Simulation summary

Within PBEsol, InGaAlN3 (space group P3m1) is found to have a unit cell dimension a of 3.268 Å, a cell length c of 16.07 Å, a density ρ of 5.667 g/cm³, an average distance from each atom to its closest neighbor of 1.963 Å, a d_min(N–first shell) of 1.871 Å and a d_max from N to its first coordination shell of 2.175 Å.
In experiments on HfC (Fm-3m), a = 4.636 Å (X-ray diffraction) and the density is 12.67 g/cm³ (NaCl type, X-ray density). Within PBE, rock-salt HfC (space group Fm-3m) is found to have a unit cell dimension a of 4.657 Å, a density ρ of 12.53 g/cm³, an average distance from each atom to its closest neighbor of 2.328 Å, a d_min(Hf–first shell) of 2.328 Å and a d_max from Hf to its first coordination shell of 2.328 Å.
SnGe7Si4 (space group Cm) (-2.25% biaxial strain in the (010) plane) was studied in PBE, where its unit cell dimension a equals 14.73 Å, its b-axis length equals 4.088 Å, its cell length c equals 9.439 Å, its density ρ equals 4.494 g/cm³, its average distance from each atom to its closest neighbor equals 2.410 Å and its d_min(Si–first shell) equals 2.336 Å.
In3Sb3SeTe8 (space group Cm) ((001) plane strained biaxially by +0.8%) was studied in PBE+D3(BJ), where its unit cell dimension a equals 21.99 Å, its b-axis length equals 4.295 Å, its cell length c equals 10.95 Å, its density ρ equals 6.577 g/cm³, its average distance from each atom to its closest neighbor equals 2.937 Å and its d_min(Se–first shell) equals 2.725 Å.
CoNbSe4 (space group P-6m2) was studied in rev-vdW-DF2, where its unit cell dimension a equals 3.432 Å, its cell length c equals 11.54 Å, its density ρ equals 6.598 g/cm³, its average distance from each atom to its closest neighbor equals 2.497 Å, its d_min(Co–first shell) equals 2.392 Å and its d_max from Co to its first coordination shell equals 2.392 Å.
ordered YBiSe1.5Te1.5 (space group Cm) ((100) plane strained biaxially by -1.5%) was studied in r2SCAN+D3(BJ), where its unit cell dimension a equals 20.53 Å, its b-axis length equals 4.177 Å, its cell length c equals 7.227 Å, its density ρ equals 6.559 g/cm³, its average distance from each atom to its closest neighbor equals 2.913 Å and its d_min(Te–first shell) equals 2.974 Å.
Within PBE+D3(BJ), WSTe (space group P-3m1) (ordered P-3m1 structure with 10% unlike-atom pairs) is found to have a unit cell dimension a of 3.321 Å, a cell length c of 12.98 Å, a density ρ of 9.202 g/cm³ and an average distance from each atom to its closest neighbor of 2.523 Å.
Within PBEsol, Ti4AlSiC2 (space group Pm) is found to have a unit cell dimension a of 4.723 Å, a b-axis length of 3.005 Å, a cell length c of 7.434 Å, a density ρ of 4.291 g/cm³, an average distance from each atom to its closest neighbor of 2.163 Å and an angle β between the conventional lattice vectors a and c of 97.02 degrees.
Within PBE, Tm2V17B2 (space group C2/m) is found to have a unit cell dimension a of 10.23 Å, a b-axis length of 8.795 Å, a cell length c of 6.988 Å and an angle β between the conventional lattice vectors a and c of 99.40 degrees.
As measured, Cd2Mn3O8 (C2/m) has a = 10.8, b = 5.8, c = 4.93 Å (powder X-ray diffraction, on the paper's own axes). Within LDA, Cd2Mn3O8 (space group C2/m) ((010) plane strained biaxially by +3%) is found to have a unit cell dimension a of 10.94 Å, a b-axis length of 5.604 Å, a cell length c of 5.007 Å, a density ρ of 5.936 g/cm³, an average distance from each atom to its closest neighbor of 1.925 Å and a d_min(O–first shell) of 1.828 Å.
Within PBE+D3(BJ), PtSSe (space group C2/m) ((010) plane strained biaxially by +4.5%) is found to have a unit cell dimension a of 12.05 Å, a b-axis length of 3.593 Å, a cell length c of 6.630 Å, a density ρ of 8.421 g/cm³, an average distance from each atom to its closest neighbor of 2.450 Å and a d_min(S–first shell) of 2.410 Å.
Measurements on ZrMo2O8 (C2/c) find a = 11.424, b = 7.93, c = 7.461 Å (single crystal, 293 K, single-crystal X-ray diffraction, on the paper's own axes). Measurements on unstrained ZrMo2O8 (monoclinic, C2/c) find a density of 4.771 g/cm³ (powder, X-ray density, X-ray diffraction). beta-ZrMo2O8 ((010) plane strained biaxially by -1.5%) was studied in PBE, where its unit cell dimension a equals 11.26 Å, its b-axis length equals 8.277 Å, its cell length c equals 7.443 Å, its density ρ equals 4.660 g/cm³, its average distance from each atom to its closest neighbor equals 1.832 Å and its d_min(O–first shell) equals 1.679 Å.
Within PBEsol, ordered Sc0.25In0.75N (space group P3m1) ((0001) plane strained biaxially by -1.6%) is found to have a unit cell dimension a of 3.472 Å, a cell length c of 11.35 Å, a density ρ of 6.241 g/cm³, an average distance from each atom to its closest neighbor of 2.115 Å, a d_min(N–first shell) of 2.080 Å and a d_max from N to its first coordination shell of 2.161 Å.
InGaPAs (space group Pmm2) was studied in PBE, where its unit cell dimension a equals 4.111 Å, its b-axis length equals 4.138 Å, its cell length c equals 5.880 Å, its density ρ equals 4.821 g/cm³, its average distance from each atom to its closest neighbor equals 2.486 Å and its d_min(As–first shell) equals 2.497 Å.
Within PBEsol, ordered Sn0.2Ge0.8Se0.2Te0.8 (space group R3m) (under uniaxial strain of -0.75% in the [0001] direction) is found to have a unit cell dimension a of 4.178 Å, a cell length c of 51.99 Å, a density ρ of 6.331 g/cm³, an average distance from each atom to its closest neighbor of 2.840 Å, a d_min(Te–first shell) of 2.839 Å and a d_max from Te to its first coordination shell of 3.106 Å.
In experiments on unstrained SrAl4 (BaAl4 type, I4/mmm), a = 4.462 Å. In experiments on unstrained SrAl4 (I4/mmm), the density is 2.948 g/cm³ (X-ray density). Within PBE, SrAl4 (space group I4/mmm) (under uniaxial strain of +1.5% in the [001] direction) is found to have a unit cell dimension a of 4.438 Å, a cell length c of 11.43 Å, a density ρ of 2.885 g/cm³, an average distance from each atom to its closest neighbor of 2.819 Å, a d_min(Al–first shell) of 2.648 Å and a d_max from Al to its first coordination shell of 2.697 Å.
NbW2Mo (space group Pm) (at a pressure of 6 GPa) was studied in r2SCAN, where its unit cell dimension a equals 2.744 Å, its b-axis length equals 4.481 Å, its cell length c equals 5.272 Å, its density ρ equals 14.47 g/cm³, its average distance from each atom to its closest neighbor equals 2.738 Å and its d_min(Mo–first shell) equals 2.737 Å.
TiWO5 (space group Cc) ((100) plane strained biaxially by +1.6%) was studied in PBE, where its unit cell dimension a equals 12.51 Å, its b-axis length equals 4.970 Å, its cell length c equals 5.607 Å, its density ρ equals 6.121 g/cm³, its average distance from each atom to its closest neighbor equals 1.817 Å and its d_min(W–first shell) equals 1.775 Å.
Within PBE+D3(BJ), ordered CuCl0.5I0.5 (space group P4mm) is found to have a unit cell dimension a of 3.915 Å, a cell length c of 5.643 Å, a density ρ of 5.559 g/cm³ and an average distance from each atom to its closest neighbor of 2.466 Å.
Within PBE, ordered SrHf0.5Ti0.5O3 (space group P4/mmm) (at a pressure of 6 GPa) is found to have a unit cell dimension a of 4.013 Å, a cell length c of 7.960 Å, a density ρ of 6.445 g/cm³, an average distance from each atom to its closest neighbor of 2.130 Å, a d_min(Ti–first shell) of 1.914 Å and a d_max from Ti to its first coordination shell of 2.007 Å.
ScInN2 (space group R-3m) (+1% biaxial strain in the (10-10) plane) was studied in PBEsol, where its unit cell dimension a equals 3.246 Å, its cell length c equals 15.72 Å, its density ρ equals 6.470 g/cm³, its average distance from each atom to its closest neighbor equals 2.257 Å, its d_min(N–first shell) equals 2.239 Å and its d_max from N to its first coordination shell equals 2.342 Å.
Within PBE, Mo4MnSi3 (space group I4/mcm) is found to have a unit cell dimension a of 9.574 Å and a cell length c of 4.842 Å.
Within PBE+U, NiZn3Fe8O16 (space group Pmm2) is found to have a unit cell dimension a of 6.021 Å, a b-axis length of 6.049 Å and a cell length c of 8.536 Å.
GeSi5C6 (space group P3m1) (under uniaxial strain of -3% in the [11-20] direction) was studied in PBEsol, where its unit cell dimension a equals 3.095 Å, its cell length c equals 15.28 Å, its density ρ equals 3.809 g/cm³, its average distance from each atom to its closest neighbor equals 1.876 Å, its d_min(C–first shell) equals 1.870 Å and its d_max from C to its first coordination shell equals 1.979 Å.